First-principles data

Within r2SCAN+rVV10, Cs2TeI2Cl4 (#2) is found to have a net magnetic moment μ of 0.00 Bohr magnetons per atom.
Within an independent-particle absorption spectrum (r2SCAN, shifted to HSE06's gap), Sb16O23 (P-421m) (gap: HSE06, wavelength: 589, thickness: 500) is found to have a theoretical blueshift of the optical absorption onset from the electronic band gap of 0.24 eV, a RI at 589 nm of 2.22 and a birefringence Δn at 589 nm of 0.061.
Within DFT-r2SCAN, ScOs2Sb (#225) is found to have a theoretical density of 14.01 g cm⁻³, a decomposition energy (negative if stable) of 351 meV/atom, a cohesive energy per atom of 5.91 eV atom⁻¹ and a DOS at the Fermi level of 0.01 per eV per atom.
YAuSn (#186) was studied in DFT-PBEsol, where its ρph(300 K) along the most conductive axis equals 34.04 μΩ cm, its resistivity anisotropy ρ_max/ρ_min equals 2.77, its Ziman resistivity ρe-ph at T = 77 K equals 8.57 μΩ cm, its temperature coefficient of the phonon-limited resistivity at 300 K equals 0.35 % per K, its Drude relaxation time at 300 K equals 35.0 fs and its Drude plasma frequency ωp from PBEsol equals 1.80 eV.
Within DFT-r2SCAN, CaAl2Ge2 (#164) is found to have a theoretical density of 3.70 g cm⁻³, a decomposition energy (negative if stable) of -119 meV/atom, a cohesive energy per atom of 3.89 eV atom⁻¹ and a DOS at the Fermi level of 0.05 per eV per atom.
Within DFT-HSE06, RbCuSc2Se4 (#63) is found to have a theoretical band gap of 1.48 eV.
Heusler ScPd2Al was studied in linear response in PBEsol, where its electron-phonon interaction constant λ equals 0.51.
HgZnAsO4 (#2) was studied in DFT-HSE06, where its theoretical band gap equals 3.72 eV.
Within DFT-r2SCAN, Mg3Ag12Cd3Al2 (#155) is found to have a wavenumber of the lowest optical phonon at the Γ point of 47 cm-1 and a maximum phonon frequency ω_max at the Gamma point (no NAC) of 286 cm-1.
Bi2GeTeSe3 (#160) was studied in r2SCAN+rVV10, where its V/N equals 28.3 Å^3/atom.
Within DFT-r2SCAN, Sc3Be2Si2As (#166) is found to have a line resistivity at 8 nm linewidth and 300 K (square cross-section, r2SCAN) of 30.2 μΩ cm.
Within DFT-r2SCAN, Si2O3 (#167) is found to have a high-frequency dielectric constant ε∞ (r2SCAN) of 2.63.
CaHSeI (#156) was studied in r2SCAN+rVV10, where its V/N equals 29.1 Å^3/atom.
Within derived from perturbation theory for the dielectric response (r2SCAN), LuSeF (#59) is found to have a principal refractive index difference nz − ny (nx ≤ ny ≤ nz) of 0.266.
Within DFT-HSE06, CaMn2P2 (#164) is found to have a theoretical band gap of 0.78 eV.
Within DFT-r2SCAN, CaMg3CdB (P-3m1) is found to have a solar-weighted absorptance of a planar surface of 16 %, a −Re(ε)/Im(ε) at a wavelength of 633 nm of 2.57, a R at 633 nm of 88 %, a light transmittance τv of a layer of thickness 10 nm under daylight illumination of 30 % and a polarization contrast in reflectance at 633 nm of 1 points.
Y2Rh3Ga (#166) was studied in DFT-r2SCAN, where its Fermi velocity vF equals 4.84 10⁵ m/s.
Within r2SCAN+rVV10, Li2AgAlB4 (#166) is found to have a V/N of 10.4 Å^3/atom.
Within DFT-r2SCAN, K2NbO3(OH) (#8) is found to have a V/N of 13.5 Å^3/atom.
Within r2SCAN+rVV10, from the optical spectrum, Ba2As (#166) is found to have a plasma frequency ωp of the free electrons of 1.90 eV.
Within DFT-r2SCAN, inverse spinel MgIn2S4 (#74) is found to have a net magnetic moment μ of 0.00 Bohr magnetons per atom.
Within DFT-r2SCAN, K2Sn(BO3)2 (#166) is found to have a net magnetic moment μ of 0.00 Bohr magnetons per atom.
Within DFT-r2SCAN, Ni3Be2Zn (#65) is found to have a V/N of 9.8 Å^3/atom.
elpasolite Rb2KCoF6 (NM calculation) was studied in r2SCAN+U, where its E_f equals -2.75 eV atom⁻¹.
NaCd(NO2)3 (#146) was studied in G₀W₀@r2SCAN, where its smallest vertical quasi-particle gap at the G₀W₀ level with an r²SCAN reference equals 5.76 eV and its direct QP gap minus fundamental QP gap (G_0W_0 from r2SCAN) equals 0.11 eV.
Within r2SCAN+rVV10, Rb2BrCl (#11) is found to have a V/N of 34.2 Å^3/atom.
Within DFT-HSE06, rhombohedral CsGeI3 is found to have a net magnetic moment μ of 0.00 Bohr magnetons per atom.
RbTl2BSe3 (P21/c) was studied in r2SCAN+rVV10, where its V/N equals 28.6 Å^3/atom.
Cs2AgSbI6 double perovskite was studied in r2SCAN+rVV10, where its CBM effective mass equals 0.21 m₀.
HfGa (#63) was studied in DFT-r2SCAN, where its V/N equals 18.5 Å^3/atom. When HfGa (Pbcm) is measured, the volume is 18.35 Å³/atom (diffraction).
Within DFT-r2SCAN, Hg2Sn3S8 (#166) is found to have a clamped-ion dielectric permittivity ε(∞) of 7.80.
Within DFT-r2SCAN, TlAuO2 (#63) is found to have a theoretical density of 9.41 g cm⁻³, a decomposition energy (negative if stable) of 139 meV/atom and a cohesive energy per atom of 3.20 eV atom⁻¹.